| formula | symmetry | case | theory | remark | top zone-centre optical mode [1/cm] | experiment |
|---|---|---|---|---|---|---|
| CuYOTe | P4/nmm | - | DFT (r2SCAN) | without LO-TO splitting | 490 | - |
| HfTiAl4 | F-43m | - | DFT (PBEsol) | without LO-TO splitting | 530 | - |
| ordered Hg0.25Cd0.75Te | I-42m | - | DFT (PBEsol) | without LO-TO splitting | 153 | - |
| BeHg3S4 | I-42m | +1% biaxial strain in the (001) plane | DFT (r2SCAN) | without LO-TO splitting | 481 | - |
| ordered Ti0.2Zr0.8 | I4/m | - | HSEsol | without LO-TO splitting | 200 | - |
| Rb2HOBr | P2_1/m | +1% strain along [001], no Poisson relaxation | DFT (r2SCAN) | without LO-TO splitting | 3766 | - |
| InAcSe2 | P2_1/m | keeping the AcInTe2 lattice | DFT (PBEsol) | without LO-TO splitting | 152 | - |
| rock salt BaO | Fm-3m | (110) plane strained biaxially by +0.5% | DFT (PBEsol) | without LO-TO splitting | 96 | unstrained BaO (Fm-3m): highest zone-centre phonon = 146 cm⁻¹ (infrared TO mode) |
| ZnSrOS | P6_3mc | - | PET-MAD-S 1.6 (machine-learned potential) | without LO-TO splitting | 597 | - |
| La2NaC3O9F | P-6m2 | - | r²SCAN+D3(BJ) | without LO-TO splitting | 1493 | - |
| Al2ZnSe4 | P-42m | +1.5% strain along [110], no Poisson relaxation | DFT (PBEsol) | without LO-TO splitting | 397 | - |
| Rb2H2Te | C2/c | -0.8% biaxial strain in the (100) plane | DFT (PBEsol) | without LO-TO splitting | 4047 | - |
| In2Ga4AlP7 | Imm2 | +2% uniaxial strain along [100], other dimensions held | DFT (PBEsol) | without LO-TO splitting | 432 | - |
| CuLa2CaSr | P4/mmm | - | DFT (PBEsol) | without LO-TO splitting | 208 | - |
| akimotoite (MgSiO3) | R-3 | - | rigid-ion Morse (force field) | without LO-TO splitting | 919 | highest zone-centre phonon = 802 cm⁻¹ (powder, 293 K, Raman spectroscopy) |
| La4Ba2SO7 | R3m | (0001) plane strained biaxially by +1.5% | DFT (PBEsol) | without LO-TO splitting | 445 | - |
| AlCaSi | P4/nmm | - | DFT (PBEsol) | without LO-TO splitting | 336 | - |
| Cd2Cs2SSe2 | C2/m | (100) plane strained biaxially by -2% | hybrid DFT (HSE06) | without LO-TO splitting | 329 | - |
| Au3Zr2Cd | P4/mmm | - | DFT (PBEsol) | without LO-TO splitting | 174 | - |
| La3RuSb | Pm-3m | - | DFT (r2SCAN) | doubtful; without LO-TO splitting | 127 | - |
| NiRhIrZr | Pmmm | - | SevenNet-l3i5 (machine-learned potential) | without LO-TO splitting | 237 | - |
| ordered Ga0.4Al0.6Sb | C2 | - | PET-OMAD-S (machine-learned potential) | without LO-TO splitting | 309 | - |
| Ga3Ir2 | P-3m1 | - | DFT (PBEsol) | without LO-TO splitting | 245 | - |
| Ni3Mo | Pm-3n | - | PET-OMat-S (machine-learned potential) | without LO-TO splitting | 391 | - |
| ordered ZnS0.25Te0.75 | C2/m | - | PET-OMat-S (machine-learned potential) | without LO-TO splitting | 191 | - |
| Al3Ir2Rh | P4/mmm | - | DFT (PBEsol) | without LO-TO splitting | 428 | - |
| Ir2B3 | P6_3/mmc | - | DFT (r2SCAN) | without LO-TO splitting | 665 | - |
| CuIrSc2 | Fm-3m | (110) plane strained biaxially by +2.4% | DFT (LDA) | without LO-TO splitting | 280 | - |
| LiSbO2 | C2/c | - | DFT (r2SCAN) | without LO-TO splitting | 619 | - |
| AlZnRhIr | F-43m | - | optB88-vdW | without LO-TO splitting | 292 | - |
| Pd4TaMg3 | P4/mmm | - | PET-OMat-S (machine-learned potential) | without LO-TO splitting | 283 | - |
| SrThBr6 | R-3 | -2% biaxial strain in the (0001) plane | DFT (r2SCAN) | without LO-TO splitting | 188 | - |